With TM, we obtain for YHfTaO6 [P42nm] an electron band mass of 1.60 m_e. With DFT-r2SCAN, we obtain for orthorhombic Nb-Co-Ir-Al compound Nb3CoIr2Al6 [Cmmm, orthorhombic] a density of 8.326 g cm⁻³, an avg. NN distance rNN of 2.594 angstrom, an a of 4.108 angstrom, a unit-cell parameter b of 12.32 angstrom, a length of lattice vector c of 6.965 angstrom and a mean bond length at the Nb site for 12-fold coordination of 2.876 angstrom. With DFT-r2SCAN, we obtain for monoclinic NaAuGeSe2 [P2/c, monoclinic] a direction-averaged hole mass mh (harmonic mean) of 0.398 m_e. Calculations on beta-Ge3N4 (under an applied pressure of 15 GPa) with DFT-HSE06 yield a calculated VBM–CBM gap of 4.6 eV. With DFT-PBEsol, we obtain for tetragonal molybdenum platinum oxide MoPtO4 [I4_1md, tetragonal] a calculated VBM–CBM gap of 0.0 eV. With DFT-r2SCAN, we obtain for hexagonal ZrSiC2 [P6_3mc, hexagonal] (biaxially strained by -2.25% in the (0001) plane) an E_strained − E_unstrained of 14.77 meV/atom and an average in-plane stress (tensile positive) of -8.153 GPa. With PET-OMAD-S+D3(BJ) (machine-learned potential), we obtain for tetragonal ordered Ga0.25Al0.75N [P-4m2, tetragonal] (biaxially strained by -3.6% in the (001) plane) an E_strained − E_unstrained of 25.02 meV/atom and an average in-plane stress (tensile positive) of -11.03 GPa. Calculations on rhombohedral Ga4BP4Sb [R3m, rhombohedral] with DFT-r2SCAN (remark: without LO-TO splitting) yield a maximum zone-center phonon frequency (no LO-TO splitting) of 563 cm-1. Calculations on tetragonal Hf-W-Pd compound Hf2WPd [P4/mmm, tetragonal] (uniaxial strain ∥ [110]: +1.5%) with TPSS yield a near-Fermi-level density of states (DOS, window half-width ≈ 0.2 eV) of 0.691 states/eV per atom and a mean Fermi velocity ⟨vF⟩ of 4.327 10⁵ m/s. Calculations on KZn2BO3Cl2 [R32] with DD-RSH-CAM yield a calculated smallest direct gap of 8.716 eV. Calculations on rock-salt TaC (biaxially strained by -1% in the (110) plane) with DFT-HSE06 yield a near-Fermi-level density of states (DOS, window half-width ≈ 0.2 eV) of 0.254 states/eV per atom, a mean Fermi velocity ⟨vF⟩ of 11.72 10⁵ m/s, an E_strained − E_unstrained of 4.838 meV/atom and an average in-plane stress (tensile positive) of -7.447 GPa. With LAK, we obtain for tetragonal silver rubidium sulfide Ag3RbS2 [P-4m2, tetragonal] (under an applied pressure of 0.5 GPa) a V/N of 25 A^3/atom. In experiments on Ag3RbS2 (C2/m) at ambient pressure, the volume is 23.08 Å³/atom (diffraction).